[HSE06@PBE] Sn4S7Se (Cm), sheet, 1 layer: theoretical bandgap = 1.90 eV
[HSE06@PBE] antifluorite Li2Te (Fm-3m), (111) surface, 11.2 Å film: theoretical bandgap = 3.49 eV
[GGA-PBE] CoPtNi (Imm2), (010) surface plane, film 3.6 angstroms in thickness: theoretical bandgap = 0.00 eV
[GGA-PBE] Ta5NbC2N4 (Imm2): theoretical bandgap = 0.00 eV
[PBE+D3(BJ)] GaSb, (110) surface plane, film 8.8 angstroms in thickness: theoretical bandgap = 0.52 eV [lab value: bulk GaSb (zincblende, F-43m): band gap 0.7 eV (300 K)]
[GGA-PBEsol] PtPdNi2Si3Ge (Pm): theoretical bandgap = 0.00 eV
[rev-vdW-DF2] SiP (C2/m), isolated sheet, 1L: theoretical bandgap = 1.91 eV [lab value: bulk SiP (Cmc21): band gap 1.71 eV]
[r²SCAN] SbTaSe4 (Cm), isolated sheet, 2-layer: theoretical bandgap = 0.00 eV
[HSE06@PBE] MgGeAs2 (Pna21): theoretical bandgap = 1.52 eV
[HSE] marcasite-type RuSb2, (100) surface plane, film 12.0 angstroms in thickness (remark: doubtful: the step to a band edge, which was taken from another method's bands, may not hold here): theoretical bandgap = 0.00 eV [lab value: bulk RuSb2 (orthorhombic marcasite-type, Pnnm): band gap 0.29 eV (single crystal, electrical resistivity)]
[WC] t-LaVO4, (100) surface plane, film 11.3 angstroms in thickness: theoretical bandgap = 2.83 eV [lab value: bulk LaVO4 (monoclinic monazite, P21/c): band gap 3.5 eV (powder)]
[HSE06@PBE] Mg2CdZn3O6 (P31m), (10-10) surface, 14.9 Å film: theoretical bandgap = 3.14 eV
[HSE] CdHgTe2 (R3m), (11-20) surface plane, film 4.6 angstroms in thickness: theoretical bandgap = 2.31 eV
[PBEsol+D3] GaAl3PSbAs2 (Pm): theoretical bandgap = 0.44 eV
[HSE06@PBE] InGa5N6 (P31m), (10-10) surface plane, film 4.9 angstroms in thickness: theoretical bandgap = 2.34 eV
[HSE06@PBE] NaBiS2 (Fdd2): theoretical bandgap = 1.21 eV [lab value: NaBiS2 (alloy, Fm-3m): band gap 1.4 eV (nanostructure, optical absorption)]
[AM05] AlB2-type ScB2, (11-20) surface plane, film 10.9 angstroms in thickness: theoretical bandgap = 0.00 eV [lab value: bulk ScB2 (P6/mmm): band gap 0 eV (a metal, no gap)]
[HSE] Ga4PAs2Sb (Pmm2): theoretical bandgap = 1.17 eV
[r²SCAN] SrMn2P2 (P-3m1), (11-20) surface, 7.5 Å film: theoretical bandgap = 0.00 eV
[r²SCAN] Au2Ag7Sn3 (Amm2): theoretical bandgap = 0.00 eV
[HSE06@PBE] vacancy-ordered double perovskite Rb2SnBr6, (111) surface plane, film 12.3 angstroms in thickness: theoretical bandgap = 2.57 eV
[GGA-PBEsol] LaYAl6 (P-6m2): theoretical bandgap = 0.00 eV
[HSE] zinc blende TiC, (110) surface plane, film 11.6 angstroms in thickness: theoretical bandgap = 0.80 eV
[HSE06@PBE] BiGaO3 (C2/m): theoretical bandgap = 2.69 eV
[PBE0@PBE] LiSi2N3 (Cmc21): theoretical bandgap = 7.23 eV [lab value: band gap 6.4 eV (powder)]
[HSE06@PBE] LaLuO3 (P3m1), (11-20) surface plane, film 7.5 angstroms in thickness: theoretical bandgap = 4.34 eV [lab value: LaLuO3 (Pnma): optical gap 5.6 eV (at an unstated temperature, on a single crystal)]
[r²SCAN] Cd3F2Cl4 (I4/mmm): theoretical bandgap = 3.22 eV
[r²SCANh] CdHfO3 (R3c): theoretical bandgap = 3.96 eV
[HSE06+D3(BJ)] Zn8Se2Te5S (Pm): theoretical bandgap = 1.52 eV
[HSE] Sn2SSe (Pmn21), (100) surface, 4.1 Å film: theoretical bandgap = 1.43 eV
[HSE06@PBE] La4Hf3O12 (R-3): theoretical bandgap = 6.18 eV
[GGA-PBE] Ge3SSeTe (Cm), (010) surface plane, film 8.0 angstroms in thickness: theoretical bandgap = 0.95 eV